First-principles data

At the PBE+U level, hexagonal Ni₂P shows a lattice constant a of 5.938 Å and a lattice constant c of 3.572 Å. In the lab, Ni2P (P-62m) shows a = 5.864, c = 3.385 Å (Fe2P type, 915 degrees noted beside entry). According to B3LYP, triclinic Na₂Be₄(B₂O₅)(BO₃)₂ in P1 (r2SCAN-optimized structure) has a calculated band gap of 7.17 eV. At the OFR2 level, Th2S3 in Pnma shows a lattice constant a of 10.798 Å, a lattice constant b of 3.903 Å and a lattice constant c of 10.811 Å. As measured, it has a = 10.99, b = 3.96, c = 10.85 Å (diffraction, on the paper's own axes). According to SCAN, Na2CdGe2Se6 in Cc has a lattice constant a of 7.605 Å, a lattice constant b of 13.255 Å, a lattice constant c of 12.176 Å and a cell angle β of 98.44 degrees.